| Crystal | Space group | System | Theory | Remark | Result | experimental value |
|---|---|---|---|---|---|---|
| Ra$_2$SrSe$_3$ | Immm | - | HSE12 | - | calculated band gap E$_g$ 3.26 eV | - |
| SrHfO$_3$ (strontium hafnate) | R-3 | under biaxial strain of -1% in the (0001) plane | r2SCAN | - | wavenumber of the lowest-lying optical phonon at the Brillouin zone centre (negative if imaginary) 116.1 cm-1; average ε$_∞$ 3.627; zero-frequency electronic refractive index (directional average) 1.904; birefringence (n$_e$ − n$_o$) -0.079 | - |
| GaAsO$_4$ (gallium arsenate) | F-43m | - | PBEsol | - | volume per atom 21.3 Å3/atom | GaAsO4 (P3121): volume = 13.63 Å³/atom (293 K, diffraction) |
| MgGaScSe2Te2 | C2 | - | LMBJ | - | harmonic mean of the directional hole effective masses 0.943 m₀ | - |
| Mn$_2$InSbO$_6$ | R3 | - | r2SCAN | not the ground state | volume per atom 11.9 Å3/atom | - |
| GaInNAs | Pmn21 | - | vdW-DF3-opt2 | - | formation energy -0.15 eV/atom | - |
| BaCa4Zn | P4/mmm | - | r²SCAN+SOC | - | volume per atom 39.5 Å3/atom | - |
| SrCaSb$_2$O$_4$Cl$_2$ | Amm2 | - | MACE-MPA-0+D3(BJ) (machine-learned potential) | - | volume per atom 18.1 Å3/atom | - |
| Mo$_2$AuC | R-3m | - | PBEsol | - | formation energy -0.03 eV/atom | - |
| YAlO$_3$ (yttrium orthoaluminate) | R-3c | - | mTASK | - | calculated minimum vertical band gap 6.957 eV | - |
| Sc$_6$InN$_7$ | R-3 | - | LDA | - | calculated band gap E$_g$ 0.55 eV | - |
| ZrSi2 | Cmmm | - | MACE-MPA-0 (machine-learned potential) | - | total energy with respect to the Cmcm structure 116.1 meV per atom | - |